Simulation summary

cubic perovskite yttrium orthoaluminate
functional: MACE-MPA-0 (machine-learned potential)
lowest ω$_{opt}$(Γ) (< 0 if imaginary): -47.17 cm⁻¹

defect chalcopyrite mercury thiogallate (No. 82), +2% axial strain along [001] at fixed cross-section
functional: GGA-PBEsol
average nearest-neighbor distance ⟨d$_{NN}$⟩: 2.330 Å
shortest Ga–neighbor distance in the first coordination shell: 2.293 Å
maximum first-shell bond length around gallium: 2.295 Å

cubic cesium lead bromide (No. 221), at 2 GPa
functional: GGA-PBE
unit-cell parameter a: 5.821 Å
crystal density: 4.882 g/cm^3
average nearest-neighbor distance ⟨d$_{NN}$⟩: 3.151 Å
Br-site bond length averaged over the 2 nearest neighbours: 2.910 Å
measured: CsPbBr3 (orthorhombic, Pnma) at ambient pressure: density 4.87 g/cm³ (300 K); CsPbBr3 (perovskite, Pm-3m) at ambient pressure: a = 5.874 Å (high-temperature form)

orthorhombic potassium lanthanum titanium oxide KLaTi$_{2}$O$_{6}$ (No. 38), ε_[001] = -1%, uniaxial
functional: PBEsol+U
calculated minimum direct band gap: 2.647 eV

tetragonal strontium manganese arsenide Sr$_{2}$Mn$_{6}$As$_{5}$ (No. 139)
functional: GGA-PBE
unit-cell parameter a: 4.051 Å
length of lattice vector c: 31.54 Å

tetragonal lead indium tantalate (Pb$_{2}$InTaO$_{6}$) (No. 123)
functional: GGA-PBE
remark: doubtful
hole effective mass (harmonic mean over directions): 0.713 m_e

monoclinic AsB$_{4}$PSb$_{2}$ (No. 8)
functional: GGA-PBEsol
calculated minimum direct band gap: 0.908 eV

cubic calcium ruthenium trioxide
functional: PET-OMat-S (machine-learned potential)
arithmetic mean of the Voigt and Reuss shear moduli: 47.74 GPa
modulus of elasticity (Hill average): 130.4 GPa
elastic constant C$_{11}$: 251.2 GPa
elastic constant C$_{12}$: 118.2 GPa
elastic constant C$_{44}$: 38.15 GPa

hexagonal yttrium cadmium indium oxide YCd$_{2}$InO$_{5}$ (No. 194)
functional: SevenNet-0 (machine-learned potential)
remark: without LO-TO splitting
maximum zone-center phonon frequency (no LO-TO splitting): 523 cm⁻¹

tetragonal BaTiO3 (P4mm)
functional: GGA-PBEsol
calculated band-gap energy: 1.8 eV
measured: band gap 3.3 eV (n-type)

tetragonal bismuth antimonate (BiSbO$_{4}$) (No. 88)
functional: GGA-PBE
effective mass of electrons: 0.75 m_e

Au2MnSiO4 (Pc)
functional: r²SCAN
highest spin moment of any atom: 4.520 Bohr magnetons

hexagonal Mn$_{2}$SeTe (No. 187), +1.6% (0001) biaxial strain, out-of-plane dimension fixed
functional: rev-vdW-DF2
remark: doubtful
DOS near E$_{F}$ (about ±0.2 eV): 0.089 states/eV per atom

rhombohedral zirconium molybdenum carbide ZrMoC$_{2}$ (No. 166), in the unit cell of ZrNbC$_{2}$
functional: GGA-PBE
DOS near E$_{F}$ (about ±0.2 eV): 0.343 states/eV per atom
mean Fermi speed: 4.676 10⁵ m/s

cubic BaKNbO$_{6}$Zr (No. 216), ε$_{biax}$ = +0.8% in the (001) plane
functional: GGA-PBEsol
remark: without LO-TO splitting
maximum zone-center phonon frequency (no LO-TO splitting): 822 cm⁻¹

demicheleite-(Br) (BiSBr) (Pnma), +1.2% uniaxial strain along [010]
functional: PBE+D3
calculated band-gap energy: 1.9 eV
measured: unstrained BiSBr (Pnma): band gap 1.95 eV (experimental value quoted from Springer Materials)